When rhombohedral BaTiO3 in R3m (-2.4% biaxial strain in the (0001) plane) is calculated with GW (G0W0@LDA), the computed direct gap E_g,dir is 4.258 eV. When unstrained BaTiO3 (tetragonal, P4mm) is measured, the smallest direct gap is 3.05 eV (single crystal, 298 K, from k^2 extrapolation, optical absorption edge).
When rhombohedral Li2GeWO6 in #148 is calculated with HSE06@PBE, the computed direct gap E_g,dir is 4.686 eV.
When trigonal W2S3Se in #164 is calculated with HSE06@PBE, the computed direct gap E_g,dir is 2.194 eV.
We ran mBJ on Ca3ZnS4 in Pm-3m and found that its computed direct gap E_g,dir is 1.342 eV.
When α-Li2O (biaxial ε_∥ = +0.8%, (111) plane) is calculated with DFT (r2SCAN), the computed direct gap E_g,dir is 5.813 eV.
When AuBiSn2O6 in Pmm2 is calculated with HSE06@PBE, the computed direct gap E_g,dir is 1.489 eV.
When w-AlN (uniaxial [11-20] strain of -0.75%) is calculated with HSE06@PBE, the computed direct gap E_g,dir is 5.596 eV. Experimentally, unstrained AlN (adamantine, P63mc) has a band gap of 6.2 eV (300 K).
We ran HSE06@PBE on orthorhombic SnSe in #63 (uniaxial [100] strain of -0.5%) and found that its computed direct gap E_g,dir is 0.763 eV. Experimentally, unstrained SnSe (orthorhombic (GeS-type, Pnma)) has a smallest direct gap of 1.07 eV (single crystal, 20 K, photoreflectance).
We ran hybrid DFT (HSE06) on a nanosheet of TiZrPtS6 (+1.5% in-plane biaxial strain) and found that its computed direct gap E_g,dir is 2.085 eV.
When B4 MgSe is calculated with HSE06@PBE, the computed direct gap E_g,dir is 3.559 eV. Experiment gives MgSe (zincblende, F-43m) a band gap of 4.0 eV.
When cubic ZrNF in #216 (uniaxial [001] strain of -0.5%) is calculated with GW (G0W0@PBE), the computed direct gap E_g,dir is 4.959 eV.
We ran PBE+D3(BJ) on Na4SnO4 in P-1 and found that its computed direct gap E_g,dir is 2.298 eV.
We ran HSE06@PBE on rock-salt TlBr in Fm-3m and found that its computed direct gap E_g,dir is 2.516 eV. Experiment gives TlBr (Pm-3m) a smallest direct gap of 3.02 eV.
We ran GW (G0W0@PBE) on tetragonal NaSb2NbO6 in #99 and found that its computed direct gap E_g,dir is 1.922 eV.
When wurtzite AlAs is calculated with HSE06@PBE, the computed direct gap E_g,dir is 2.485 eV. As measured, AlAs (F-43m) has a smallest direct gap of 3.0 eV (approximate).
We ran DFT (PBE) on trigonal AlGaN2 in #156 (biaxial ε_∥ = +0.5%, (0001) plane) and found that its computed direct gap E_g,dir is 2.681 eV.
We ran DFT (PBE) on Sc2InAlN4 in C2/m and found that its computed direct gap E_g,dir is 1.835 eV.
When hexagonal Ga2TeSe in #187 (uniaxial [11-20] strain of -2.4%) is calculated with GW (G0W0@PBE), the computed direct gap E_g,dir is 1.087 eV. Measurements on GaTe0.5Se0.5 (alloy, monoclinic, C2/m) find a band gap of 1.8 eV (nanostructure, photoluminescence).
When fluorite-type MgF2 in Fm-3m is calculated with WC+SOC, the computed direct gap E_g,dir is 6.941 eV. Measurements on MgF2 (P42/mnm) find an optical gap of 11.8 eV (single crystal, approximate one-photon absorption edge).
We ran HSE06@PBE on triclinic NbTaAl2N4O2 in #1 ((001) in-plane biaxial strain of +2%, no out-of-plane cell relaxation) and found that its computed direct gap E_g,dir is 4.231 eV.
We ran DFT-LDA on tetragonal PbZrBa2O6 in #123 and found that its computed direct gap E_g,dir is 1.632 eV.
We ran HSE06@PBE on cubic GeSiO4 in #216 and found that its computed direct gap E_g,dir is 6.304 eV.
When Ca3SiS in P3m1 (at 2 GPa) is calculated with DFT (PBE), the computed direct gap E_g,dir is 0.788 eV.
When MgZnO2 in Pm (+2.25% shear strain between [001] and [010]) is calculated with HSE06@PBE, the computed direct gap E_g,dir is 3.435 eV. In the lab, MgZnO2 (alloy, P63mc) shows a band gap of 4.5 eV (film).